Computed values

## tetragonal ZrO2, -4.5% isotropic strain within the (100) plane
GGA-PBE results
lattice constant c: 5.043 Å
density: 6.243 g/cm³
mean distance to the nearest neighbour: 2.084 Å
shortest distance from O to its first shell of neighbours: 2.057 Å
longest distance from O to its first shell of neighbours: 2.137 Å
strain normal to the (100) plane: 3.714 %
experiment: unstrained ZrO2 (P42/nmc): a = 3.592, c = 5.179 Å (diffraction); unstrained ZrO2 (tetragonal, P42/nmc): density 6.1 g/cm³ (high-temperature form)

## MgMnSeTe (Pm)
GGA-PBEsol results
shortest distance from Te to its first shell of neighbours: 2.810 Å
longest distance from Te to its first shell of neighbours: 2.940 Å

## ZrHfC2 (#166), +2% isotropic strain within the (0001) plane
LDA results
density of states within about 0.2 eV of the Fermi level: 0.147 states/eV per atom
energy relative to the unstrained cell: 15.30 meV/atom
mean in-plane stress, positive in tension: 10.00 GPa

## Y11Mn4In9 (Cmmm)
GGA-PBE results
lattice constant a: 14.63 Å
lattice constant b: 21.97 Å
lattice constant c: 3.694 Å

## La2GeI2 (R-3m)
LDA results
electron effective mass: 0.33 m_e

## SnIn2Au9 (#164)
r²SCAN results
density of states within about 0.4 eV of the Fermi level: 0.305 states/eV per atom

## SnScGeSbSe5 (#156), +2% isotropic strain within the (0001) plane
r2SCAN0 results
calculated smallest direct gap: 1.648 eV

## Sn2Pb2Au (#37), +2% equibiaxial strain in (001), other strain components zero
rev-vdW-DF2 results
calculated band gap: 0.00 eV

## AgCsO (#63)
PBE+U+D3 results
electron effective mass: 0.89 m_e

## NbTa4TiC6 (#8), uniaxial ε_[010] = -4.5%, ε⊥ = 0
GGA-PBE results
density of states within about 0.4 eV of the Fermi level: 0.304 states/eV per atom
energy relative to the unstrained cell: 45.62 meV/atom
uniaxial stress, positive in tension: -30.47 GPa

## ZrSiN2O (#9), lattice fixed to that of GeSiN2O
r²SCAN results
electron effective mass: 1.67 m_e

## Zr2TiPtSi4 (Pm), -3% biaxial strain in the (001) plane, other dimensions held
optB88-vdW results
remark: doubtful: the average over energy may be far from the value at the Fermi level itself, and can even change the other way
density of states within about 0.2 eV of the Fermi level: 0.442 states/eV per atom

## beta-cristobalite SiO2 (I-42d), at 2.5 GPa
GGA-PBE results
lattice constant a: 4.825 Å
lattice constant c: 7.329 Å
density: 2.339 g/cm³
mean distance to the nearest neighbour: 1.625 Å
shortest distance from Si to its first shell of neighbours: 1.625 Å
longest distance from Si to its first shell of neighbours: 1.625 Å
experiment: SiO2 (α tridymite, C2/c) at ambient pressure: density 2270 kg/m³; SiO2 (β-cristobalite, I-42d) at ambient pressure: a = 5.07, c = 7.17 Å

## epsilon-SnAg3 (#59), -1.2% isotropic strain within the (001) plane
GGA-PBEsol results
mean in-plane stress, positive in tension: -1.478 GPa

## Sr2TiSnO6 (I4/m)
GGA-PBEsol results
remark: without LO-TO splitting
highest zone-center phonon: 785 cm-1

## Ni4GeSi (#187)
GGA-PBE results
lattice constant a: 3.971 Å
lattice constant c: 5.050 Å
density: 8.079 g/cm³
mean distance to the nearest neighbour: 2.354 Å